With DFT-LDA, we obtain for BiSBr (P-1) a volume of 26.3 Å³ per atom. Measurements on BiSBr (Pnma) find a volume of 26.00 Å³/atom (diffraction).
With EAM (force field), we obtain for TiPd7 (#225) (+3% biaxial strain in the (001) plane, other dimensions held) (remark: without LO-TO splitting) a highest zone-center phonon of 235 cm⁻¹.
With PBEsol+SOC, we obtain for LuTiAl6 (#123) a density of states within about 0.2 eV of the Fermi level of 0.359 states/eV per atom.
With PET-OMAD-S (machine-learned potential), we obtain for Mg2ScPd3 (#123) a volume of 16.2 Å³ per atom.
Calculations on Cu5In (#12) (-3% biaxial strain in the (001) plane) with DFT (PBEsol) (remark: doubtful: two programs disagree under PBEsol) yield an energy relative to the unstrained cell of 20.38 meV/atom.
Calculations on RuPt2Al4 (R-3m) (+2% uniaxial strain along [0001]) with HSE12s+SOC yield a calculated band gap of 0.00 eV.
Calculations on TiAu2 (#139) (+1.6% uniaxial strain along [100]) with PBEsol+DMFT yield a largest lasting moment of a d shell in the paramagnet of 0.416 μB, a largest instantaneous moment of a d shell of 1.686 μB and a mass enhancement of the quasiparticles of 1.491.
With r²SCAN+rVV10, we obtain for AlB2N3 (Cm) (+1% biaxial strain in the (001) plane) a longest distance from B to its first shell of neighbours of 1.493 Å and a strain normal to the (001) plane of -0.236 %.
Calculations on LaZrCu2Ga2 (#187) with BEEF-vdW yield a volume of 19.8 Å³ per atom.
With MACE-MPA-0 (machine-learned potential), we obtain for Sr4AuGa (#123) a shear modulus (Hill average) of 13.56 GPa, a Young's modulus (Hill average) of 33.74 GPa, an elastic constant C11 of 51.78 GPa, an elastic constant C12 of 10.41 GPa, an elastic constant C13 of 11.95 GPa and an elastic constant C33 of 30.40 GPa.
Calculations on Ta2NbV3AsP5 (#8) with SevenNet-0 (machine-learned potential) yield a formation energy of -0.78 eV per atom.
With optB88-vdW, we obtain for Cu3AuN (#221) (remark: without LO-TO splitting) a highest zone-center phonon of 524 cm⁻¹.